Within PBEsol, GeNi2Zn [Fm-3m, #225] is found to have an incompressibility of 179 GPa. AlBeNi3Si [P3m1, #156] was studied in r2SCAN, where its volume equals 10.5 Å^3/atom. BFe3O5 ludwigite [Pbam, #55] was studied in r²SCAN+U, where its theoretical minimum direct energy gap equals 1.11 eV. Within HSE06, F32Ga6In8MoSi [C2/m, #12] is found to have a theoretical minimum direct energy gap of 2.12 eV. Co2NPt2 [I4/mmm, #139] was studied in r2SCAN, where its ρ equals 14.54 g cm⁻³, its signed distance to the hull of all other phases (positive above) equals 231 meV/atom, its cohesive energy (E_coh) equals 5.00 eV atom⁻¹ and its Fermi-level density of states equals 0.51 per eV per atom. Within r²SCAN+rVV10, AgAlBeTe3 [P21, #4] is found to have a magnetic moment of 0.00 μ_B/atom. Within r2SCAN, C12Ca3Pd2 [P6/mmm, #191] is found to have a volume of 12.3 Å^3/atom. Within HSE06, Bi3K4O12Sb [R3, #146] is found to have a theoretical E_g of 2.29 eV. Within LDA, Se8Ta3W [Cm, #8] (compare: mixture) is found to have a V_LDA of 20.28 Å^3/atom, an E_f (LDA) of -0.781 eV atom⁻¹ and a maximum local magnetic moment (LDA) of 0.00 μ_B. ordered Mg0.2Zn0.8Se [Imm2, #44] was studied in HSEsol, where its theoretical E_g equals 2.29 eV. Within r2SCAN, the (110) facet of Co2GeZr [Fm-3m, #225] is found to have an E_vac − E_F of 3.96 eV. Within r²SCAN+rVV10, Cs3Se4V [Pnma, #62] is found to have a ρ of 4.29 g cm⁻³, a signed distance to the hull of all other phases (positive above) of -71 meV/atom and a cohesive energy (E_coh) of 3.58 eV atom⁻¹. Within r2SCAN, GdGeKRu3Si2 [P4/nmm, #129] is found to have a ρ of 5.93 g cm⁻³, a cohesive energy (E_coh) of 5.28 eV atom⁻¹ and a Fermi-level density of states of 0.284 per eV per atom. Within r2SCAN, GaRhSiO5 [Pnnm] is found to have a heat of formation of -2.01 eV atom⁻¹. MoNbTi [P3m1, #156] was studied in derived from r²SCAN, and from the RPA on the lowest face (on RPBE's orbitals, with r²SCAN's relaxation), where its shear modulus–atomic spacing product normalised to the RPA surface energy γ_RPA equals 4.7. Within r2SCAN, Li2GdScNb20O32 [P1] is found to have a ρ of 5.92 g cm⁻³ and a signed distance to the hull of all other phases (positive above) of 109 meV/atom. The (110) facet of BeMgN4Si2 [Pc, #7] was studied in r2SCAN (remark: may be polar), where its surface energy γ equals 2.14 J/m2. Ca2MnMo7NaO32Sr5 [P2, #3] was studied in r²SCAN+rVV10, where its theoretical E_g equals 1.31 eV. Within r2SCAN, a neutral tellurium vacancy in sulvanite-type Cu3TaTe4 (tellurium-rich environment) is found to have an energy of formation of 3.89 eV. Within r2SCAN, ErPt2 [Fd-3m, #227] is found to have a volume of 18.3 Å^3/atom. Experiment gives ErPt2 (Fd-3m) a volume of 18.11 Å³/atom (diffraction). Ag6Al5BO24Si6 [P1, #1] was studied in HSE06, where its magnetic moment equals 0.00 μ_B/atom. Within r2SCAN, AuCoTa2 [P4/nmm, #129] is found to have an incompressibility of 196 GPa. The (211) facet of LiS4Se4Sn4 [F-43m, #216] was studied in r2SCAN, where its surface energy γ equals 0.27 J/m2. Within r²SCAN+rVV10, CuMgBeInTe4 [Pc] is found to have a rigidity modulus of 22 GPa and a Young modulus of 57 GPa.